DFT (LDA) predicts that Ga3As2Sb [I-4m2] has an elastic modulus C44 of 50.30 GPa, a Voigt-Reuss-Hill Poisson ratio ν_VRH of 0.246, an empirically predicted hardness H_V of 6.074 GPa, a longitudinal wave velocity of the polycrystalline aggregate of 4.641 km/s, a polycrystalline transverse sound velocity of 2.694 km/s and a Debye characteristic temperature from elastic data of 308.5 K.
PET-OMAD-S (machine-learned potential) gives InGa2P2Bi [P3m1] an elastic modulus C44 of 22.73 GPa.
PET-OMAD-S (machine-learned potential) predicts that InTaScC [P6_3mc, hexagonal] has an elastic modulus C44 of 72.87 GPa.
Experiment gives Te (P3121) a C44 of 31.3 GPa (single crystal, 295 K, sound velocity), a Poisson's ratio of 0.33 (hexagonal), a longitudinal speed of sound of 2610 m/s, or 2.61 km/s, a transverse speed of sound of 1.41 km/s (polycrystal, 98% dense, ultrasonic pulse-echo) and a Debye temperature of 153 K (low-temperature value). DFT (LDA) predicts that trigonal Te (remark: doubtful) has an elastic modulus C44 of 49.84 GPa, a Voigt-Reuss-Hill Poisson ratio ν_VRH of 0.243, a longitudinal wave velocity of the polycrystalline aggregate of 3.351 km/s, a polycrystalline transverse sound velocity of 1.953 km/s and a Debye characteristic temperature from elastic data of 204.4 K.
PET-OMAD-S (machine-learned potential) predicts that Cu6ZnGe [P-6m2] has an elastic modulus C44 of 44.72 GPa.
DFT (LDA) gives SnSi5 [P3m1, trigonal] (on the lattice of GeSi5) an elastic modulus C44 of 48.47 GPa, a Voigt-Reuss-Hill Poisson ratio ν_VRH of 0.312, a longitudinal wave velocity of the polycrystalline aggregate of 7.045 km/s, a polycrystalline transverse sound velocity of 3.681 km/s and a Debye characteristic temperature from elastic data of 452.4 K.
SevenNet-0+D3(BJ) (machine-learned potential) predicts that W4Se5Te3 [P3m1, trigonal] has an elastic modulus C44 of 8.76 GPa and a Voigt-Reuss-Hill Poisson ratio ν_VRH of 0.354.
SevenNet-l3i5 (machine-learned potential) gives AgLi3 [P6_3/mmc, hexagonal] an elastic modulus C44 of 10.16 GPa, a Voigt-Reuss-Hill Poisson ratio ν_VRH of 0.352, a longitudinal wave velocity of the polycrystalline aggregate of 3.431 km/s, a polycrystalline transverse sound velocity of 1.639 km/s and a Debye characteristic temperature from elastic data of 213.4 K.
DFT-PBE predicts that ZrSnO3 [Pm-3m, cubic] (on the lattice of PbZrO3) has an elastic modulus C44 of 59.74 GPa, a Voigt-Reuss-Hill Poisson ratio ν_VRH of 0.289, a longitudinal wave velocity of the polycrystalline aggregate of 6.539 km/s, a polycrystalline transverse sound velocity of 3.559 km/s and a Debye characteristic temperature from elastic data of 481.1 K.
MACE-MPA-0 (machine-learned potential) predicts that Ti2AuLaO6 [P4/mmm, tetragonal] has an elastic modulus C44 of 35.81 GPa.
DFT-PBEsol predicts that Hg5SSe2Te2 [R3m] (remark: doubtful) has an elastic modulus C44 of 12.11 GPa, a Voigt-Reuss-Hill Poisson ratio ν_VRH of 0.388, a longitudinal wave velocity of the polycrystalline aggregate of 2.815 km/s, a polycrystalline transverse sound velocity of 1.205 km/s and a Debye characteristic temperature from elastic data of 130.0 K.
PET-OMat-S+D3(BJ) (machine-learned potential) predicts that AsSbSTe2 [R3m] has an elastic modulus C44 of 24.14 GPa.
PET-OMat-S (machine-learned potential) gives TaSi4C5 [P3m1, trigonal] an elastic modulus C44 of 73.63 GPa.
MACE-MPA-0 (machine-learned potential) gives Cu2CaSnSe4 [I-42m] an elastic modulus C44 of 9.26 GPa, a Voigt-Reuss-Hill Poisson ratio ν_VRH of 0.407, a longitudinal wave velocity of the polycrystalline aggregate of 3.537 km/s, a polycrystalline transverse sound velocity of 1.401 km/s and a Debye characteristic temperature from elastic data of 158.6 K.
MACE-MPA-0 (machine-learned potential) gives Ga2InN2As [P3m1, trigonal] an elastic modulus C44 of 35.95 GPa.
SevenNet-l3i5 (machine-learned potential) predicts that Bi2AlIn [P3m1, trigonal] has an elastic modulus C44 of 8.29 GPa, a Voigt-Reuss-Hill Poisson ratio ν_VRH of 0.378, a longitudinal wave velocity of the polycrystalline aggregate of 2.660 km/s, a polycrystalline transverse sound velocity of 1.178 km/s and a Debye characteristic temperature from elastic data of 118.6 K.
SevenNet-0 (machine-learned potential) predicts that Sn2CSi5 [P-42m] has an elastic modulus C44 of 30.16 GPa, a Voigt-Reuss-Hill Poisson ratio ν_VRH of 0.350, an empirically predicted hardness H_V of 3.760 GPa, a longitudinal wave velocity of the polycrystalline aggregate of 5.178 km/s, a polycrystalline transverse sound velocity of 2.485 km/s and a Debye characteristic temperature from elastic data of 306.1 K.
MACE-MPA-0 (machine-learned potential) predicts that LuCo4Ni [P-6m2] has an elastic modulus C44 of 64.45 GPa.
Stillinger-Weber (force field) gives Cd7S5Se2 [R3m, rhombohedral] an elastic modulus C44 of 35.56 GPa.
MACE-MPA-0 (machine-learned potential) gives Hg3SeTe2 [I-4m2, tetragonal] (on the lattice of Cd3SeTe2) an elastic modulus C44 of 20.20 GPa, a Voigt-Reuss-Hill Poisson ratio ν_VRH of 0.345, a longitudinal wave velocity of the polycrystalline aggregate of 2.754 km/s, a polycrystalline transverse sound velocity of 1.340 km/s and a Debye characteristic temperature from elastic data of 137.7 K.
MACE-MPA-0 (machine-learned potential) predicts that Zn2CuO3 [I-4m2, tetragonal] has an elastic modulus C44 of 45.27 GPa, a Voigt-Reuss-Hill Poisson ratio ν_VRH of 0.400, a longitudinal wave velocity of the polycrystalline aggregate of 5.312 km/s, a polycrystalline transverse sound velocity of 2.170 km/s and a Debye characteristic temperature from elastic data of 316.9 K.
PET-OMat-S (machine-learned potential) gives Al2SbAs [P-4m2] an elastic modulus C44 of 42.11 GPa, a Voigt-Reuss-Hill Poisson ratio ν_VRH of 0.259, an empirically predicted hardness H_V of 4.986 GPa, a longitudinal wave velocity of the polycrystalline aggregate of 5.109 km/s, a polycrystalline transverse sound velocity of 2.914 km/s and a Debye characteristic temperature from elastic data of 322.4 K.
PET-OMat-S (machine-learned potential) gives IrCo6 [P-3m1, trigonal] an elastic modulus C44 of 84.91 GPa, a Voigt-Reuss-Hill Poisson ratio ν_VRH of 0.263, a longitudinal wave velocity of the polycrystalline aggregate of 5.340 km/s, a polycrystalline transverse sound velocity of 3.027 km/s and a Debye characteristic temperature from elastic data of 442.8 K.
When SiO2 (P42/mnm) is measured, the C44 is 252 GPa (stishovite (rutile structure), 298 K), the transverse speed of sound is 7.16 km/s (stishovite, 300 K) and the Debye temperature is 1217 K (stishovite, 298 K, from elastic constants, from room-temperature elastic moduli). DFT-PBE gives stishovite (SiO2) an elastic modulus C44 of 231.2 GPa, a polycrystalline transverse sound velocity of 7.002 km/s and a Debye characteristic temperature from elastic data of 1150 K.
MACE-MPA-0 (machine-learned potential) gives TiZrPb2O6 [P4/mmm, tetragonal] an elastic modulus C44 of 70.61 GPa, a Voigt-Reuss-Hill Poisson ratio ν_VRH of 0.295, a longitudinal wave velocity of the polycrystalline aggregate of 5.872 km/s, a polycrystalline transverse sound velocity of 3.167 km/s and a Debye characteristic temperature from elastic data of 439.9 K.
PET-OMat-S (machine-learned potential) predicts that SnFe6GeC2 [P4/mmm, tetragonal] has an elastic modulus C44 of 89.99 GPa.
PET-OMat-S (machine-learned potential) predicts that CuAgCo2 [P-6m2, hexagonal] has an elastic modulus C44 of 40.53 GPa, a Voigt-Reuss-Hill Poisson ratio ν_VRH of 0.337, a longitudinal wave velocity of the polycrystalline aggregate of 4.800 km/s, a polycrystalline transverse sound velocity of 2.381 km/s and a Debye characteristic temperature from elastic data of 338.4 K.
DFT-PBE gives half-Heusler CuMgSb an elastic modulus C44 of 43.89 GPa, a Voigt-Reuss-Hill Poisson ratio ν_VRH of 0.272, a longitudinal wave velocity of the polycrystalline aggregate of 4.492 km/s, a polycrystalline transverse sound velocity of 2.516 km/s and a Debye characteristic temperature from elastic data of 305.3 K.
PET-OMat-S (machine-learned potential) predicts that HfNbCSi [R3m] has an elastic modulus C44 of 31.37 GPa, a Voigt-Reuss-Hill Poisson ratio ν_VRH of 0.375, a longitudinal wave velocity of the polycrystalline aggregate of 5.131 km/s, a polycrystalline transverse sound velocity of 2.292 km/s and a Debye characteristic temperature from elastic data of 312.2 K.
SevenNet-0 (machine-learned potential) predicts that AlIn2As2Sb [P3m1, trigonal] has an elastic modulus C44 of 13.43 GPa, a Voigt-Reuss-Hill Poisson ratio ν_VRH of 0.344, an empirically predicted hardness H_V of 2.434 GPa, a longitudinal wave velocity of the polycrystalline aggregate of 3.703 km/s, a polycrystalline transverse sound velocity of 1.807 km/s and a Debye characteristic temperature from elastic data of 195.3 K.
MACE-MPA-0+D3(BJ) (machine-learned potential) gives LaLuAl2O6 [P-3m1] an elastic modulus C44 of 123.8 GPa, a Voigt-Reuss-Hill Poisson ratio ν_VRH of 0.322, a longitudinal wave velocity of the polycrystalline aggregate of 6.205 km/s, a polycrystalline transverse sound velocity of 3.179 km/s and a Debye characteristic temperature from elastic data of 460.2 K.
PET-OMat-S (machine-learned potential) gives CoZnMn2Ge2 [P-6m2, hexagonal] an elastic modulus C44 of 24.73 GPa.